DFT results

post-perovskite calcium iridate, +1% biaxial strain in the (001) plane, other dimensions held by PBE -> mean density of states in a window of roughly ±0.2 eV centred on EF 0.490 states/eV per atom, spin polarization near EF -25.40 %, largest local magnetic moment (spin contribution) 0.353 μB, strain-induced change in total energy 2.455 meV per atom, average in-plane normal stress (+ tensile, − compressive) 3.647 GPa
cadmium titanate (CdTiO₃) in #148, on the lattice of MgTiO3 by PBE (remark: without LO-TO splitting) -> highest optical phonon frequency at Γ 769 cm^-1; vs expt.: unstrained CdTiO3 (R-3): highest zone-centre phonon = 694 cm⁻¹ (powder, Raman spectroscopy)
YLuSi2O7 in C2 by HSE06 -> calculated E_gap 6.57 eV
GePd₆Si₂ in #189 by PBEsol -> mean density of states in a window of roughly ±0.2 eV centred on EF 0.203 states/eV per atom